Simulation summary

IrCuAl2 intermetallic (No. 67), (110) surface, 6.4 Å film by PBEsol -> computed energy band gap 0.00 eV
indium gallium phosphide (In4GaP5) (No. 119) by PBEsol -> computed energy band gap 0.67 eV [experiment: Ga0.2In0.8P (alloy, F-43m): band gap 1.54 eV (single crystal, 300 K, direct, absorption)]
tin telluride (Sn3Te) (No. 123), (110) surface, 12.3 Å film by HSE06 -> computed energy band gap 0.00 eV
β-cristobalite-type GeO2 (I-42d) by PBE0@PBE -> computed energy band gap 6.49 eV [experiment: GeO2 (rutile, P42/mnm): band gap 4.6 eV (single crystal, spectroscopic ellipsometry)]
CaGeO6Se (No. 149) by HSE06 -> computed energy band gap 5.08 eV
manganese cobalt silicide (MnCoSi2) (No. 12) by LDA -> computed energy band gap 0.00 eV
AlAsGaSb(100) surface (No. 25), 18.8 Å film by HSE06 -> computed energy band gap 1.15 eV
lanthanum lutetium oxide (La3LuO6) (No. 8) by HSE06 -> computed energy band gap 5.40 eV
palladium telluride (Pd2Te3) (No. 164), (10-10) surface, 7.1 Å film by HSE06 -> computed energy band gap 0.00 eV
Co3NiCu2 intermetallic (No. 187) by HISS -> computed energy band gap 0.00 eV
As3Ga5NP (No. 8) by HSE06 -> computed energy band gap 0.60 eV
cadmium mercury selenide (Cd4HgSe5) (No. 119), (100) surface, 6.5 Å film by HSEsol -> computed energy band gap 1.98 eV
indium aluminum telluride (InAlTe3) (No. 36) by r2SCAN+D3(BJ)-ATM -> computed energy band gap 0.90 eV
strontium ruthenium silicide (SrRuSi2) (No. 11), (100) surface, 9.0 Å film by HSE06 -> computed energy band gap 0.00 eV
zirconium titanium molybdenum nitride (Zr3TiMo2N6) (No. 12) by r2SCAN+D3(BJ) -> computed energy band gap 0.00 eV
PSYZn (No. 166) by rev-vdW-DF2 -> computed energy band gap 0.93 eV
Pd4Au3 intermetallic, (001) thin film, about 10 Å thick ({110} on the underlying cubic axes), with Ni for the outermost Pd by HSE06 -> computed energy band gap 0.00 eV
Cd4HgMgTe8Zn2 (No. 44) by r2SCAN -> computed energy band gap 1.08 eV
iron antimonide (Fe2Sb3) (No. 167) by HSE06 -> computed energy band gap 0.00 eV
Rh6NiAl5 intermetallic (No. 65), (010) surface, 12.6 Å film by HISS -> computed energy band gap 0.00 eV
InGa3 intermetallic, (100) thin film, about 8 Å thick ({110} on the underlying tetragonal axes), with Zn for the outermost Ga by HISS -> computed energy band gap 0.00 eV
platinum boride (Pt2B) (No. 70) by HSE06 -> computed energy band gap 0.00 eV
nickel bismuth telluride (NiBiTe) (No. 156) by LDA -> computed energy band gap 0.00 eV
Al3As3InSb(11-20) surface (No. 160), 10.4 Å film by r2SCAN -> computed energy band gap 0.96 eV
BaRhIn2 (Cmcm), (001) surface, 16.0 Å film by r2SCAN -> computed energy band gap 0.00 eV
4H-Ag (P63/mmc), (10-11) surface, 4.2 Å film by HSE06 -> computed energy band gap 0.00 eV [experiment: bulk Ag (Fm-3m): band gap 0 eV (a metal, no gap)]
Se4Sr5Te(001) surface (No. 87), 6.3 Å film by HSE06 -> computed energy band gap 3.27 eV
rubidium zinc germanide (Rb2ZnGe) (No. 63), (010) surface, 15.7 Å film by r2SCAN -> computed energy band gap 0.00 eV
titanium carbide (Ti2C) (No. 62), (100) surface, 5.0 Å film by PBEsol+DMFT -> computed energy band gap 0.00 eV
magnesium lead tin selenide (MgPbSnSe3) (No. 156), (11-20) surface, 4.1 Å film by HSE06 -> computed energy band gap 2.57 eV
CsCl-type RhZn(110) surface, 10.5 Å film by PBEsol+DMFT -> computed energy band gap 0.00 eV
iridium germanide (IrGe) (No. 62), (110) surface, 9.0 Å film by HSE06 -> computed energy band gap 0.00 eV [experiment: bulk IrGe (Pnma): band gap 0 eV (a metal, no gap)]